Calculated properties

## AgLiCl<sub>2</sub> (P4/mmm, tetragonal)
PBEsol results
cell volume per atom: 19.0 Å^3/atom

## ordered Mg<sub>0.5</sub>Zn<sub>0.5</sub>O (R-3m, rhombohedral), uniaxial [0001] strain of +2%
PBEsol+D3 results
cell volume per atom: 9.5 Å^3/atom

## Li<sub>3</sub>SeS<sub>2</sub> (P4/mmm, tetragonal), external pressure of 10 GPa
PBEsol results
cell volume per atom: 13.4 Å^3/atom

## Cu<sub>7</sub>InO<sub>4</sub> (P2/m, monoclinic)
PBEsol results
cell volume per atom: 13.8 Å^3/atom

## Sb<sub>8</sub>Te<sub>9</sub> (R-3m, rhombohedral), uniaxial [11-20] strain of -2%
PET-MAD-S 1.6+D3(BJ) (machine-learned potential) results
cell volume per atom: 32.2 Å^3/atom
observed: unstrained Sb8Te9 (R-3m): volume 31.85 Å³/atom (293 K, diffraction)

## ZnNi<sub>4</sub>Zr (F-43m, cubic)
LDA results
cell volume per atom: 12.1 Å^3/atom

## Ga2BAs3 (P3m1)
PBE results
cell volume per atom: 20.4 Å^3/atom

## alpha-tantalum, uniaxial [110] strain of +1.6%
EAM (force field) results
cell volume per atom: 18.1 Å^3/atom
observed: unstrained Ta (Im-3m): volume 18.06 Å³/atom (diffraction)

## AlInO<sub>3</sub> (R3m, rhombohedral)
MACE-MPA-0 (machine-learned potential) results
cell volume per atom: 11.2 Å^3/atom

## CoNi3Al4 (P4/mmm), at 3 GPa
MEAM (force field) results
cell volume per atom: 11.7 Å^3/atom

## demicheleite-(Br) (bismuth sulfobromide), -1.5% biaxial strain parallel to (100)
PET-OMat-S+D3(BJ) (machine-learned potential) results
cell volume per atom: 26.4 Å^3/atom
observed: unstrained BiSBr (Pnma): volume 26.00 Å³/atom (diffraction)

## Ti3V2N5 (R-3m), at 20 GPa
GFN1-xTB (tight binding) results
cell volume per atom: 7.7 Å^3/atom

## Cr<sub>2</sub>Ta<sub>2</sub>CN<sub>3</sub> (C2/m, monoclinic)
PBEsol results
cell volume per atom: 9.3 Å^3/atom

## ordered ZrSb<sub>1.25</sub>P<sub>0.75</sub> (Pm, monoclinic)
PET-OMat-S (machine-learned potential) results
cell volume per atom: 22.0 Å^3/atom

## CdCs<sub>2</sub>F<sub>2</sub>Cl<sub>2</sub> (P4/mmm, tetragonal)
LDA results
cell volume per atom: 26.7 Å^3/atom

## TaNbCN (P3m1)
LDA results
cell volume per atom: 10.8 Å^3/atom